We ran HSEsol on CdI2-type hafnium diselenide and found that its theoretical band gap E_g is 1.08 eV. As measured, it has a band gap of 1.1 eV.
When Y₄Rh₄PbSi₃ (space group I4mm, #107) is calculated with r2SCAN+SOC, the theoretical band gap E_g is 0.00 eV.
When ZrFe5O3 (space group P31m) is calculated with HSE06 hybrid DFT, the electronic density of states near the Fermi level (within about 0.2 eV) is 0.089 states/eV per atom, the spin polarization near the Fermi level is 52.84 % and the largest local magnetic moment (spin contribution) is 3.358 μ_B.
We ran AFQMC on cubic boron arsenide and found that its bulk modulus is 145 GPa. Experiment gives it a bulk modulus of 148 GPa (zinc blende).
When Hf₄RhIn (space group P4/mmm, #123) is calculated with GGA-PBEsol, the volume per atom is 19.9 Å³ per atom.
When Ti₄PdAg₃ (space group P4/mmm, #123) (in the Sc₄PdAg₃ lattice) is calculated with HSE12s, the net magnetization is 0.80 μB per atom.
We ran r2SCAN meta-GGA on Y₂Se₂Te (space group Immm, #71) and found that its volume per atom is 32.2 Å³ per atom.
When K₃ZnF₆ (space group P1̄, #2) (-3% biaxial strain parallel to (001)) is calculated with PET-MAD-S 1.6 (machine-learned potential), the strain energy E_s is 3.027 meV/atom and the mean biaxial stress (tension positive) is -0.817 GPa.
We ran optPBE-vdW on SnGe2Pb2 (space group Cm) and found that its ΔH_f is 0.19 eV per atom.
When MgCd₂BeSSe₃ (space group Pm, #6) is calculated with GGA-PBEsol, the bulk modulus is 55 GPa.
When Ca₆HfO₈ (space group Fm3̄m, #225) is calculated with r2SCAN+rVV10, the volume per atom is 14.3 Å³ per atom.
We ran vdW-DF on delafossite AgAlO2 (space group R-3m) (at 12 GPa) and found that its volume per atom is 11.0 Å³ per atom. In experiments on AgAlO2 (P63/mmc) at ambient pressure, the volume is 11.09 Å³/atom (diffraction).
When CdIn₂GeO₆ (space group R3̄, #148) is calculated with r2SCAN meta-GGA, the ΔH_f is -1.64 eV per atom.
When Cs₂PbCl₂Br₂ (space group I4/mmm, #139) is calculated with DFT-LDA, the harmonic mean of the directional hole effective masses is 0.381 m₀.
When zinc blende mercury sulfide (ε_[001] = -0.5%, uniaxial) is calculated with GGA-PBEsol, the strain energy E_s is 0.028 meV/atom and the uniaxial stress (+ tensile, − compressive) is -0.101 GPa.
We ran r2SCAN meta-GGA on Sc₄In₂CN (space group P3̄m1, #164) and found that its electronic density of states near the Fermi level (within about 0.2 eV) is 0.424 states/eV per atom.